hexagonal HfB2, structure relaxed at the r²SCAN level | RPA | cohesive energy: 6.87 eV per atom; vs experimental value: cohesive energy = 494 kcal/mol (derived from the formation enthalpy)
cubic Al1 S8 V4 (F-43m) | vdW-DF2 | spin magnetic moment μ_S on the vanadium atom: 1.11 Bohr magnetons
diopside (CaMgSi2O6) (C2/c) | HSEsol, Reuss's bound, as under hydrostatic pressure | bulk elastic modulus: 111 GPa; vs experimental value: bulk modulus = 113.5 GPa (clinopyroxene, 298 K)
cubic Hg1 In2 S4 (Fd-3m), structure relaxed at the r²SCAN level | QSGW | calculated energy band gap: 1.80 eV; vs experimental value: band gap = 2.0 eV (spinel)
cubic SrF2 (Fm-3m) | r²SCAN0 | bulk elastic modulus: 77 GPa; vs experimental value: bulk modulus = 71.4 GPa (220 K)
rhombohedral Cl3 Sc1 (R-3) | r²SCAN+rVV10 | cohesive energy: 4.55 eV per atom; vs experimental value: cohesive energy = 4.45 eV per atom (heats of formation)
inyoite (CaB3O3(OH)5·4H2O) | r²SCANh | calculated minimum direct band gap: 6.58 eV
C15 HoPt2 | AM05 | ΔH_f: -1.11 eV per atom
berthierite (FeSb2S4) | HSE06+D3 (remark: D3 may have made this false) | spin magnetic moment μ_S on the iron atom: 3.48 Bohr magnetons
monoclinic Au1 I1 Te1 (P21/c), structure relaxed with r2SCAN+rVV10 | r²SCAN+rVV10 with independent particles and HSE06's gap, where absorption reaches 1 per μm (remark: by direct transitions alone, 0.07 eV above the indirect gap) | calculated optical band gap energy: 1.46 eV; vs experimental value: optical gap = 0.9 eV (approximate value, spectral reflectance)
hcp Y | optB86b-vdW | volume per atom: 31.8 A^3/atom; vs experimental value: volume = 33.01 Å³/atom (diffraction)
orthorhombic Cu2 Rb1 S4 V1 (Ama2), structure relaxed at the r²SCAN level | DD-RSH-CAM with spin-orbit coupling | calculated energy band gap: 3.06 eV; vs experimental value: band gap = 1.45 eV (optical measurement)
NaCl-type ThC | revTPSS | volume per atom: 19.0 A^3/atom
orthorhombic Cl3 Hg1 Tl1 (Pnma) | revTPSS | volume per atom: 29.5 A^3/atom
Nb2CAs MAX phase | B3LYP | Debye temperature θ_D: 559 K; vs experimental value: Debye temperature = 520 K (211 MAX phase, calorimetric)
BaSm2ZnO5 (Pnma) | r²SCAN0 (remark: 4f levels left out) | calculated energy band gap: 5.65 eV
V2CAs (P63/mmc) | vdW-DF-cx | longitudinal wave velocity v_l: 7.55 km/s | v_T: 4.32 km/s | Debye temperature θ_D: 625 K; vs experimental value: Debye temperature = 444 K (211 MAX phase, calorimetric)
rock-salt TiN | B3LYP (remark: without LO-TO splitting) | ω_max(Γ): 509 cm^-1
Ca2MgSi2O7 (P-421m) | HSEsol | static dielectric constant ε_0: 11.2; vs experimental value: static permittivity = 7.97 (along c, two-terminal capacitance at 1 MHz)
monoclinic Cr2 K3 P3 S12 (P21/c) | GGA-PBE (remark: it relaxed far from the starting structure) | volume per atom: 29.0 A^3/atom; vs experimental value: volume = 26.15 Å³/atom (diffraction)
D019 YAl3 (P63/mmc) | r²SCAN | lattice constant a: 6.311 Å | length of lattice vector c: 4.541 Å; vs experimental value: a = 6.276, c = 4.582 Å (Ni3Sn type, single crystal, X-ray diffraction)
C14 Laves phase TaFe2 | r²SCAN+D3 | volume per atom: 13.3 A^3/atom
LBO (LiB3O5) | r²SCAN | volume per atom: 8.9 A^3/atom; vs experimental value: volume = 9.11 Å³/atom (198 K, diffraction)
half-Heusler TiCoSn | RPBE | volume per atom: 18.0 A^3/atom; vs experimental value: volume = 18.08 Å³/atom (diffraction)